First-principles data

With HSE06, we obtain for Sn₃GeS₂Se₆ (space group #164) a calculated band gap of 0.67 eV.
Calculations on sinoite (Si₂N₂O) (at a pressure of 5 GPa) with LDA yield a calculated band gap of 5.28 eV.
With PBE0@PBE, we obtain for HgZn₃S₂Se₂ (space group #38) ((010) in-plane biaxial strain of +2%) a calculated band gap of 2.35 eV.
With PBE0, we obtain for Sc₂InGaO₆ (space group #164) a calculated band gap of 4.53 eV.
Calculations on Ta₆WC₇ (space group #12) with GGA-PBEsol yield a calculated band gap of 0.00 eV.
Calculations on KLiSe (space group P4/nmm) (-0.8% uniaxial strain along [100]) with GW (G₀W₀@PBE) yield a calculated band gap of 4.25 eV.
With GGA-PBEsol, we obtain for RbHf2PCl6 (space group P4/mmm) a calculated band gap of 0.00 eV.
Calculations on TaNb₃Co₁₂ (space group #25) ([010] axis strained uniaxially by -1.2%) with LDA yield a calculated band gap of 0.00 eV.
With GGA-PBEsol, we obtain for a sheet of SrBiTe2F a calculated band gap of 0.84 eV.
With HSE06, we obtain for CsLiTa₂O₆ (space group #225) a calculated band gap of 3.45 eV.
Calculations on ScPb₂SbO₆ (space group #225) ((001) in-plane biaxial strain of +4.5%) with GGA-PBE yield a calculated band gap of 2.10 eV.
With GW (G₀W₀@LDA), we obtain for ZrO₂ (space group #137) ((001) in-plane biaxial strain of +3.6%) a calculated band gap of 4.92 eV. Measurements on unstrained ZrO2 (tetragonal, P42/nmc) find a band gap of 5.8 eV.
With HSE06@PBE, we obtain for LiPb₂ReO₆ (space group #225) a calculated band gap of 2.81 eV.
Calculations on WSeTe (space group #187) with rev-vdW-DF2 yield a calculated band gap of 0.65 eV.
Calculations on AuCu3Sn4 (space group P2/m) with SCAN yield a calculated band gap of 0.00 eV.
Calculations on BaSrZr2O6 (space group P4/mmm) (at 12 GPa) with GGA-PBE yield a calculated band gap of 3.47 eV.
With GGA-PBE, we obtain for Co2FeMg (space group P4/mmm) a calculated band gap of 0.00 eV.
Calculations on B1 CsF ((001) in-plane biaxial strain of +3%) with HSE06@PBE yield a calculated band gap of 7.25 eV. Experimentally, unstrained CsF (rocksalt, Fm-3m) has a band gap of 9.9 eV.
Calculations on HfSSe (space group P3m1) with rev-vdW-DF2 yield a calculated band gap of 0.57 eV.
With LDA, we obtain for HfPb₄Ge₅ (space group #82) a calculated band gap of 0.00 eV.
With HSE06@PBE, we obtain for MgCdSe2 (space group P3m1) a calculated band gap of 2.34 eV.
With AM05, we obtain for cubic CsPbBr₃ (space group #221) ((111) in-plane biaxial strain of -2%) a calculated band gap of 1.55 eV.
With GGA-PBE, we obtain for L11 CoPt (spin polarization neglected) a calculated band gap of 0.00 eV. As measured, CoPt (phase not stated) has a band gap of 0 eV (metallic, no gap).
Calculations on rosiaite-type SrSb₂O₆ ((0001) in-plane biaxial strain of -2.4%) with GGA-PBE yield a calculated band gap of 3.21 eV. When unstrained SrSb2O6 (P-31m) is measured, the band gap is 5.0 eV (powder, optical).